Simulation summary

SnSr2O4 [P21/c] (under uniaxial strain of +1.6% in the [010] direction) was studied in mBEEF, where its theoretical direct band gap equals 3.059 eV. In experiments on unstrained SnSr2O4 (Cmce), the optical gap is 4.6 eV (roughly, at an unstated temperature, by optical absorption).
monoclinic WZnO4 (under uniaxial strain of +1% in the [001] direction) was studied in DFT-HSE06, where its longest center-to-vertex distance in the O coordination polyhedron equals 2.128 Å and its average Poisson strain equals -0.355 %.
Within r²SCAN+rVV10, NiFeB2 [Imma] (remark: doubtful: it includes the strain energy of another functional's geometry) is found to have a heat of formation of -0.24 eV/atom.
W2NiPt [Cmcm] was studied in DFT-r2SCAN, where its atomic volume equals 14.3 Å^3/atom.
Within HSE06+D3, CaAt2 [P-3m1] is found to have an atomic volume of 44.8 Å^3/atom.
Within r²SCAN+rVV10, Sn2SeTe [Pmn21] (on the lattice of Ge2SeTe) is found to have an average DOS within approximately ±0.2 eV of the Fermi level of 0.049 states/eV per atom.
IrCo2PdGa4 [C2/m] (R-3m order) was studied in DFT-r2SCAN, where its a-axis length equals 7.305 Å, its b-axis lattice constant equals 4.215 Å, its c equals 7.274 Å, its ρ_calc equals 10.94 g/cm^3 and its mean NN distance equals 2.562 Å.
Cs2NaSbBr6 [Fm-3m] was studied in DFT-r2SCAN, where its atomic volume equals 36.8 Å^3/atom.
Within HSE06+D3, Sc2H2IBr3 [P3m1] is found to have an atomic volume of 20.8 Å^3/atom.
Within CHGNet 0.3.0 (machine-learned potential), zincblende CdS is found to have an atomic volume of 26.2 Å^3/atom. As measured, CdS (F-43m) has a volume of 24.81 Å³/atom (diffraction).
Within DFT-HSE06, GaHg2NaS4 [I-42m] ((001) plane strained biaxially by +1.5%) is found to have an a-axis length of 6.174 Å, a c of 10.37 Å, a ρ_calc of 5.228 g/cm^3, a mean NN distance of 2.415 Å, a shortest Na–neighbor distance in the first coordination shell of 2.748 Å and a longest center-to-vertex distance in the Na coordination polyhedron of 2.748 Å.
Bi7SbS12 [Pm] was studied in PBEsol+D3, where its theoretical band-gap energy equals 1.24 eV.
C20H18 [C2] (under an applied pressure of 1.5 GPa) was studied in r²SCAN+D3(BJ) (remark: without LO-TO splitting), where its maximum zone-center phonon frequency (no LO-TO splitting) equals 3203 cm^-1.
Within r²SCAN0, Hf2CN4 [P-3m1] ((0001) plane strained biaxially by +1%) is found to have a theoretical band-gap energy of 4.46 eV.
Within TASK, Al6Se5S [P3m1] (under an applied pressure of 2 GPa) is found to have a harmonic average of the effective mass of holes over crystal directions of 0.527 m_0.
L12 PtNi3 [Pm-3m] (no spin) was studied in GW (G₀W₀@PBEsol), where its average DOS within approximately ±0.4 eV of the Fermi level equals 2.263 states/eV per atom.